DFT results

compound	space group	case	method	remark	result	measured
NaTaI6	C2/m	+1% biaxial strain in the (010) plane	GLLB-SC	-	computed direct band gap 1.918 eV	-
RbScTe2 (rubidium scandium telluride)	R-3m	-	DFT-LDA	-	K_0 39 GPa	-
MnSn2Se3S3	Cm	under biaxial strain of +1% in the (001) plane	HSE06 hybrid DFT	-	magnetic moment 0.33 μ_B/atom	-
BaSr2Cu4 intermetallic	Immm	-	HSE06 hybrid DFT	-	average volume per atom 28.0 Å3/atom	-
TiAl6 intermetallic	C2/m	-	DFT (PBEsol)	-	θ_D from elastic constants 403.8 K	-
RhPdNi2Ge2 (rhodium palladium nickel germanide)	P4mm	-	r2SCAN meta-GGA	-	average volume per atom 13.2 Å3/atom	-
Rh2ZnCoBi8	I4/mmm	-	OFR2	-	electronic density of states near the Fermi level (within about 0.4 eV) 0.511 states/eV per atom	-
MgCd2Sn2Te5 (magnesium cadmium tin telluride)	R-3m	-	r2SCAN meta-GGA	-	crystallographic density D_x 6.347 g cm⁻³; mean nearest-neighbour distance 3.074 Å; cell parameter a 4.371 Å; c-axis length 53.34 Å; Te-site bond length averaged over the 6 nearest neighbours 3.088 Å	-
ordered Mg0.125Zn0.875S	I-42m	-	PET-OMat-S+D3(BJ) (machine-learned potential)	without LO-TO splitting	highest phonon wavenumber at q = 0 (without LO–TO splitting) 392 1/cm	-
LaNi intermetallic	P63/mmc	-	HSE06 hybrid DFT	-	E_form -0.26 eV per atom	LaNi (Cmcm): formation enthalpy = -49.6 kJ/mol (298 K, high temperature calorimetry)
Cs2H2SSe	P-1	P-1-ordered, unlike-pair fraction 100%	DFT (PBEsol)	-	relative energy E_rel (reference: P1 ordering) -1.022 meV/atom	-
AgLa2As2O	C2/m	-	B3PW91	-	computed direct band gap 0.854 eV	-
Be4Hg2S3Se3	P3m1	-	r2SCAN meta-GGA	-	average electron effective mass 0.25 mₑ	-
CsRbMgCrH6	P3m1	spins alternating (0001) planes	HSEsol	-	largest local magnetic moment (spin contribution) 1.998 Bohr magnetons	-
2H-strontium nickelate	-	under biaxial strain of +0.8% in the (11-20) plane	DFT (PBEsol)	doubtful	average electron effective mass 1.24 mₑ	-
VCr7 intermetallic	P4/mmm	-	HSE06 hybrid DFT	-	average volume per atom 11.3 Å3/atom	-
KBa2BiO5 (potassium barium bismuth oxide)	Immm	under biaxial strain of -1% in the (010) plane	HSE06 hybrid DFT	-	cell parameter a 4.228 Å; length of lattice vector b 6.534 Å; c-axis length 12.02 Å; crystallographic density D_x 6.028 g cm⁻³; mean nearest-neighbour distance 2.320 Å; distance from bismuth to the closest atom in its first coordination shell 2.091 Å	-
GaAlCs2C4O12	P-1	-	HSE06 hybrid DFT	-	computed direct band gap 6.166 eV; median energy of optical excitations 14.80 eV	-
PbLa2O4 (lead lanthanum oxide)	Cmcm	-	HSE06 hybrid DFT	-	computed E_g 3.84 eV	-
β-tin	I41/amd	uniaxial ε_[001] = +2.4%, ε_⊥ = 0	r2SCAN meta-GGA	doubtful	E_strained − E_unstrained 3.647 meV/atom	-
Pt2Ru5Si2Ge2	P3m1	-	MS0	-	electronic density of states near the Fermi level (within about 0.4 eV) 0.667 states/eV per atom	-
CdZn3Te4	P-4m2	-	r2SCAN meta-GGA	-	E_form -0.55 eV per atom	-
Cu5HF4	R-3m	-	PET-MAD-S 1.6 (machine-learned potential)	without LO-TO splitting	highest phonon wavenumber at q = 0 (without LO–TO splitting) 665 1/cm	-
Rh5Co intermetallic	P-3m1	under biaxial strain of +0.5% in the (0001) plane	r2SCAN meta-GGA	-	electronic density of states near the Fermi level (within about 0.2 eV) 1.192 states/eV per atom; spin polarisation near the Fermi level -13.80 %; largest local magnetic moment (spin contribution) 2.178 Bohr magnetons	-
PdV2Se6 (palladium vanadium selenide)	C2/m	-	SevenNet-0 (machine-learned potential)	doubtful: it includes the strain energy of another functional's geometry	E_form -0.54 eV per atom	-
Heusler GaFeCo2	-	-	PBEsol+DMFT	-	computed E_g 0.00 eV	band gap = 0 eV (metallic, no gap)
HfSn2S6	P-31m	-	rev-vdW-DF2	-	shear modulus (VRH average) 19.53 GPa; aggregate Young's modulus Y (VRH) 48.92 GPa; C11 112.3 GPa; C12 34.10 GPa; C13 11.37 GPa	-
NpPd2Ge2 (neptunium palladium germanide)	I4/mmm	-	HSE06 hybrid DFT	-	average volume per atom 18.8 Å3/atom	-
VSe	P63/mmc	-2.4% biaxial strain in the (10-10) plane	r2SCAN meta-GGA	not the ground state	magnetic moment 1.48 μ_B/atom	-
kesterite Cu2ZnSnSe4	I-4	+2.25% biaxial strain in the (110) plane	r2SCAN meta-GGA	-	c-axis length 11.64 Å; crystallographic density D_x 5.475 g cm⁻³; mean nearest-neighbour distance 2.459 Å; distance from tin to the closest atom in its first coordination shell 2.594 Å; longest center-to-vertex distance in the Sn coordination polyhedron 2.614 Å; (110) out-of-plane strain -1.667 %	unstrained Cu2ZnSnSe4 (I-4): a = 5.696, c = 11.385 Å (powder, XRD); unstrained Cu2ZnSnSe4 (tetragonal, I-4): density = 5.68 g/cm³ (experimental)
CoPd3Pt3	R3m	spins alternating (11-20) planes	DFT (PBEsol)	-	crystallographic density D_x 16.03 g cm⁻³; mean nearest-neighbour distance 2.660 Å	-
Nb2AlN	P63/mmc	+2.4% biaxial strain in the (10-10) plane, other dimensions held	r2SCAN meta-GGA	-	electronic density of states near the Fermi level (within about 0.2 eV) 0.282 states/eV per atom; E_strained − E_unstrained 22.87 meV/atom; average in-plane stress (tensile positive) 10.36 GPa	-